Calculated properties

We ran DFT-PBE on I substituting for Te (next to 4 Hg) in CdHg2Te3 (P3m1) (1 in 12) and found that its energy of substitution is 0.0 eV.
We ran r2SCAN+D3(BJ)-ATM on a (11-20)-oriented surface of Mg1 O3 Zn2 (P3m1) (6.5 Å film) and found that its electron affinity is 3.5 eV.
We ran DFT (LDA) on a Ge dopant on a Si site in MnP-type nickel monosilicide (Pnma) (6.25% Ge) and found that its density of electronic states g(E) within roughly 0.4 eV on either side of the Fermi level is 0.274 states/eV per atom.
We ran MACE-MPA-0 (machine-learned potential) on CaMgH4 (P21/m) and found that its arithmetic mean of the Voigt and Reuss shear moduli is 22.95 GPa, its E_Hill is 58.18 GPa, its VRH Poisson's ratio is 0.268, its polycrystalline longitudinal sound velocity is 6.430 km/s, its transverse acoustic velocity vT in polycrystalline form is 3.622 km/s and its Debye temperature from elastic constants is 542.3 K.
When the (11-20) surface of CoAg (P-6m2) (8.1 Å film) is calculated with RPBE, the work function Φ is 4.0 eV.
When Mg1 Se2 Zn1 (P3m1) is calculated with PBE+D3, the calculated electronic band gap is 1.6 eV.
We ran DFT-PBE on a (110) film of BN (about 9 Å thick, with Ga for the outermost B) and found that its ⟨dNN⟩ is 1.611 Å, its vertical distance between the top and bottom atoms is 8.464 Å and its distance from a substituent to the closest unsubstituted atom of the slab is 1.921 Å.
When a Sb dopant on a Sn site (site 1 of 4) in Si5 Sn2 (R3m) (1 in 12) is calculated with DFT (LDA), the density of electronic states g(E) within roughly 0.4 eV on either side of the Fermi level is 0.151 states/eV per atom.
When C1 Ge1 Si2 (R3m) is calculated with DFT-PBE, the density of electronic states g(E) within roughly 0.4 eV on either side of the Fermi level is 0.235 states/eV per atom.
When Ge4 N8 Si1 Sn1 (R3m) is calculated with PET-OMat-S (machine-learned potential), the cell volume per atom is 10 Å3/atom.
When B1 scandium mononitride is calculated with PET-MAD-S 1.6 (machine-learned potential), the cell volume per atom is 11 Å3/atom. Experiment gives it a volume of 10.94 Å³/atom (diffraction).
When a Pb dopant on an In site (site 4 of 4) in Ga1 In2 N3 (P3m1) (25% Pb) is calculated with DFT-r2SCAN, the calculated gap between the highest occupied and lowest unoccupied levels is 0.000 eV.
When a (11-20)-oriented surface of Cu1 P3 Si2 (P3m1) (3.8 Å film) is calculated with DFT-PBE, the ionization potential (IP) is 5.4 eV.
We ran DFT-PBEsol on a (11-20)-oriented surface of Hf1 Zr1 (P-6m2) (6.3 Å film) (remark: doubtful) and found that its density of electronic states g(E) within roughly 0.2 eV on either side of the Fermi level is 1.102 states/eV per atom.
When the (11-20) surface of Li4Cl3Br (R-3m) (3.7 Å film) is calculated with DFT-PBE, the ⟨dNN⟩ is 2.311 Å, the film thickness measured between the outermost atomic centers is 2.416 Å and the minimum nearest-neighbour distance is 2.282 Å.
When a (110)-oriented surface of Al1 Co1 Cu1 (F-43m) (3.9 Å film) is calculated with DFT-PBEsol, the work function Φ is 4.4 eV.
We ran AM05 on a neutral Ge-on-Si antisite (site 2 of 2) in Pd6GeSi2 (P3) (27-atom cell) and found that its density of electronic states g(E) within roughly 0.4 eV on either side of the Fermi level is 0.226 states/eV per atom.
When a (010)-oriented surface of C4 Hf1 Nb1 Ta2 (C2/m) (7.9 Å film) is calculated with DFT-r2SCAN, the work function Φ is 3.7 eV.
When a Ni dopant on a Co site in Co1 Nb1 Sn1 (I-4m2) (under -1.5% of biaxial strain in the (001) plane, 1 in 8) is calculated with WC (remark: doubtful), the calculated largest energy gap near the Fermi level is 0.952 eV.
We ran PBEsol+D3 on Al1 Ga3 P4 (P-43m) and found that its highest zone-center phonon frequency of the computed cell is 436.7 cm^-1 and its mixing enthalpy with respect to F-43m GaP and F-43m AlP is 2.154 meV/atom.
When a (110)-oriented surface of Heusler FeCo2In (Fm-3m) (6.2 Å film) is calculated with DFT-PBEsol, the work function Φ is 4.6 eV.
When a neutral Nb-site vacancy in niobium disilicide (P3212) (27-atom cell, Nb-rich) is calculated with rev-vdW-DF2 (remark: doubtful: it includes the strain energy of another functional's geometry), the E_f is 3.8 eV.
When O6 Si2 Ti1 (C2) is calculated with PET-OMAD-S (machine-learned potential), the mixing enthalpy with respect to P3221 SiO2 and P3221 TiO2 is 6.346 meV/atom.
When Ni1 Pd1 Si2 (Pmn21) is calculated with DFT-PBEsol (remark: without LO-TO splitting), the highest-frequency Γ mode without LO–TO splitting is 435 cm^-1.